Task: estimate the PET-MAD-S 1.6 (machine-learned potential) result for M-type lutetium tantalate [#15] (uniaxial strain ∥ [001]: -1.5%).
Answer: mean atomic volume 11.7 A^3/atom
In experiments on unstrained LuTaO4 (P2/c), the volume is 11.92 Å³/atom (diffraction).

Q: What does DFT-HSE06 give for Ca4N2HCl [#166]?
A: The lowest zone-center optical phonon frequency (negative if imaginary) is 64.77 cm-1.

Q: What does PET-OMAD-S (machine-learned potential) give for ordered ZnSnS1.5Se0.5 [#160]?
A: The lowest zone-center optical phonon frequency (negative if imaginary) is -48.34 cm-1.

Task: estimate the DFT-r2SCAN result for Sc2HfAg [#123].
Answer: mean atomic volume 21.6 A^3/atom